Calculated properties

crystal; symmetry; system; functional; remark; ω_max(Γ) [cm-1]; observed
trigonal PdNi6Cu2Sn3; P-3m1, trigonal; -; DFT-PBEsol; without LO-TO splitting; 247; -
CdSCl; P21/m; -; PET-OMat-S+D3(BJ) (machine-learned potential); without LO-TO splitting; 334; -
Ta2SbVO10; Pm; -; MACE-MPA-0 (machine-learned potential); without LO-TO splitting; 847; -
tetragonal Fe2PtNi5; P4/mmm, tetragonal; -; EAM (force field); without LO-TO splitting; 301; -
hexagonal TaNbAl6; P-6m2, hexagonal; -; PET-MAD-S 1.6 (machine-learned potential); without LO-TO splitting; 374; -
hexagonal GeSi3; P-6m2, hexagonal; -0.75% biaxial strain in the (11-20) plane; PET-OMAD-S (machine-learned potential); without LO-TO splitting; 493; Si0.75Ge0.25 (diamond-type random alloy, Fd-3m): highest zone-centre phonon = 502 cm⁻¹ (film, 300 K, Raman scattering)
tetragonal Pt6InBi; P4/mmm, tetragonal; -; PET-MAD-S 1.6 (machine-learned potential); without LO-TO splitting; 169; -
orthorhombic SbNbO4; Pna21, orthorhombic; -; DFT-r2SCAN; without LO-TO splitting; 901; -
Pt2Al3; P-3m1; -1.6% biaxial strain in the (0001) plane; MEAM (force field); without LO-TO splitting; 440; -
GeSi3C; R3m; -; MACE-MPA-0 (machine-learned potential); without LO-TO splitting; 605; -
Sc2InN3; I4/mmm; -1.5% biaxial strain in the (001) plane; DFT-PBE; without LO-TO splitting; 550; -
Ga2AlAs3; Imm2; +1% biaxial strain in the (001) plane; DFT-PBEsol; without LO-TO splitting; 350; -